Calculated properties

formula, symmetry, system, functional, remark, bulk modulus [GPa], measured
CsLiGeF₆, P312, -, optB88-vdW, -, 33, -
ZnTe, F-43m, at 6 GPa, AFQMC, -, 78, "ZnTe (zincblende, F-43m) at ambient pressure: bulk modulus = 51 GPa"
HfYB₄, Pmmm, -, HSE06, -, 211, -
Li2BaSbP, I4mm, -, PBEsol, doubtful: the cell is unstable against strain in DFT, 39, -
Cd₃In₃Bi₃SeS₂, Cm, -, PET-OMat-S (machine-learned potential), -, 34, -
Mg₄SnZnO₆, C2/m, -, SevenNet-0+D3(BJ) (machine-learned potential), -, 158, -
HfGeO₄, Pmmm, -, PBEsol, -, 215, HfGeO4 (I41/a): bulk modulus = 242 GPa (high-pressure angle-dispersive powder X-ray diffraction)
InPtPd₂, P4/mmm, -, PET-OMAD-S (machine-learned potential), -, 166, -
Li₂LaBiSe₃S, Pm, -, PBEsol, -, 39, -
CdMgZn₃STe₄, Cm, -, MACE-MPA-0 (machine-learned potential), -, 44, -
half-Heusler TiFeTe, -, -, PET-OMAD-S (machine-learned potential), -, 199, -
VMo₅Al₂, P4̄m2, -, SevenNet-0 (machine-learned potential), -, 218, -
Ba2Al2O5, C2/m, -, SevenNet-l3i5 (machine-learned potential), -, 100, -
RuRh3, Pm-3m, -, r2SCAN, -, 297, -
HfSi2GeO8, Cmmm, -, r2SCAN, -, 272, -
TaTiN, P31m, -, MACE-MPA-0 (machine-learned potential), -, 247, -
RbSrMg₄, F4̄3m, -, PBEsol, -, 21, -
NiW₃B₄, Cm, -, PET-OMat-S (machine-learned potential), -, 314, -
AgSbS, Pmn2₁, -, HSE06, -, 53, -
CaNiZnAl2, I4mm, -, HSE06, -, 70, -
Hg₂InAlF₄, P1, -, PBEsol, -, 8, -
Ag2HgSiTe4, Pmn21, -, PBEsol, -, 47, -
B₂PAs, I4̄2d, -, PET-OMAD-S (machine-learned potential), -, 145, -
CdGaPSe, R3m, -, GAM, -, 52, -